Compound & Symmetry & System & Functional & V/N [Å³/atom] & lab value \\
\hline
Nb2RuIrO8 & Imm2, orthorhombic & (001) biaxial strain, ε = +1.5% & LDA & 11.0 & - \\
Hg2STe & Pmc21 & - & AM05 & 30.3 & - \\
Co4NiCu3 & R-3m, rhombohedral & (10-10) biaxial strain, ε = +1% & EAM (force field) & 11.5 & - \\
scandium dioxide & C2/m, monoclinic & - & PBEsol & 10.4 & - \\
tetragonal strontium stannate & - & - & PET-OMat-S (machine-learned potential) & 13.8 & SrSnO3 (Pnma): volume = 13.13 Å³/atom (diffraction) \\
FeGaO4 & I4_1md, tetragonal & - & CHGNet 0.3.0 (machine-learned potential) & 10.4 & - \\
weberite-type La3TaO7 & Cmcm & - & SevenNet-l3i5 (machine-learned potential) & 15.3 & - \\
W2TiS5Te & Cm, monoclinic & - & rev-vdW-DF2 & 19.7 & - \\
Sn2PSe2 & R-3m, rhombohedral & uniaxial strain ∥ [11-20]: -0.8% & r2SCAN+D3(BJ) & 24.2 & - \\
Cd2Hg4Se3S3 & P1, triclinic & - & HSE06 & 27.6 & - \\
HfPdBi & P-62m, hexagonal & - & r2SCAN & 20.8 & - \\
In4BP5 & R3m, rhombohedral & - & vdW-DF2 & 25.3 & - \\
Ta6O & C2/m, monoclinic & under 9 GPa pressure & PET-MAD-S 1.6 (machine-learned potential) & 15.6 & - \\
CdHg3Te4 & R3m & - & r2SCAN & 35.5 & - \\
MgLa2SiS6 & R-3, rhombohedral & - & HSE06 & 20.6 & - \\
YRhH6 & R-3m & - & PBEsol & 7.9 & - \\
Zr2TaC2 & C2/c, monoclinic & - & BEEF-vdW & 14.8 & - \\
Zn7InN2 & P4/mmm, tetragonal & - & MACE-MPA-0 (machine-learned potential) & 14.8 & - \\
NaGaCl3Br & P1 & - & MACE-MPA-0 (machine-learned potential) & 34.0 & - \\
Ir2CoPdSi2 & P3m1, trigonal & - & r2SCAN+rVV10 & 13.0 & - \\
Mg2HgBeTe4 & P3m1, trigonal & - & PBEsol & 30.8 & - \\
Cu6Sn & R-3m & +1.5% biaxial strain in the (10-10) plane & SevenNet-0 (machine-learned potential) & 13.5 & - \\
BeZnO2 & I-42d, tetragonal & - & r2SCAN & 9.0 & - \\
Mn2NiZnC & P4/mmm, tetragonal & FM configuration & PBEsol & 10.8 & - \\
Ni2Ag2In5Bi & P3m1 & at 1 GPa & LDA & 19.9 & - \\
ErCoC & P4_2/mmc, tetragonal & uniaxial strain ∥ [100]: -1.6% & PBEsol & 14.1 & - \\
Co4Ni3Ga & I4/mmm, tetragonal & (001) biaxial strain, ε = -1% & PET-OMat-S (machine-learned potential) & 11.1 & - \\
Ni2PdSn2 & P3m1, trigonal & (0001) biaxial strain, ε = +1.5% & MACE-MPA-0 (machine-learned potential) & 17.2 & - \\
Ca4Bi4O8IBr3 & Cm, monoclinic & (010) biaxial strain, ε = -1.5% & r2SCAN & 20.0 & - \\
WCr2PtC & P4/mmm, tetragonal & (001) biaxial strain, ε = -0.5% & PBEsol & 12.0 & - \\
MoNi3 & Pmmm, orthorhombic & - & PET-OMat-S (machine-learned potential) & 11.9 & MoNi3 (Pmmn): volume = 11.90 Å³/atom (diffraction) \\
Pt3Se & Cmcm, orthorhombic & - & PET-OMAD-S (machine-learned potential) & 16.2 & - \\